zinc-blende CdO was studied in M05, where its calculated E_g equals 2.21 eV. Experimentally, CdO (rock-salt, Fm-3m) has a band gap of 0.8 eV (298 K, indirect).
MoSe3 (space group Pnma) was studied in HSE06, where its calculated E_g equals 0.53 eV.
Within r²SCAN, Mg4Ni3In (space group P4/mmm) is found to have a calculated E_g of 0.00 eV.
Ti4SnSb (space group P-6m2) was studied in LDA+SOC, where its calculated E_g equals 0.00 eV.
Within MS-B86bl, La3Ni2N6 (space group I4/mmm) (at p = 1.5 GPa) is found to have a calculated E_g of 0.00 eV.
Within HSE06, zinc-blende BeSe (space group F-43m) (-3% biaxial strain in the (111) plane) is found to have a calculated E_g of 3.21 eV. Experimentally, unstrained BeSe (F-43m) has a band gap of 4.2 eV.
Within HSE06, WC-type MoP ([11-20]–[0001] shear strain: +3.6%) is found to have a calculated E_g of 0.00 eV. In the lab, unstrained MoP (P-6m2) shows a band gap of 0 eV (a metal, no gap).
Within LC-ωPBE, CsTaAs2O8 (space group C2/m) ((010) biaxial strain, ε = +0.5%) is found to have a calculated E_g of 10.83 eV.
Within GGA-PBEsol, Pb4SnS3Se2 (space group I4/mmm) (under uniaxial strain of +1% in the [110] direction) is found to have a calculated E_g of 0.00 eV.
YAuPb (space group P63/mmc) (using the YCuPb cell parameters) was studied in HSE12s+SOC, where its calculated E_g equals 0.00 eV.
Within N12-SX, rutile WO2 is found to have a calculated E_g of 0.00 eV.
LiNbIrAl (space group P-42m) ((100) biaxial strain, ε = -1.6%) was studied in r²SCAN, where its calculated E_g equals 0.00 eV.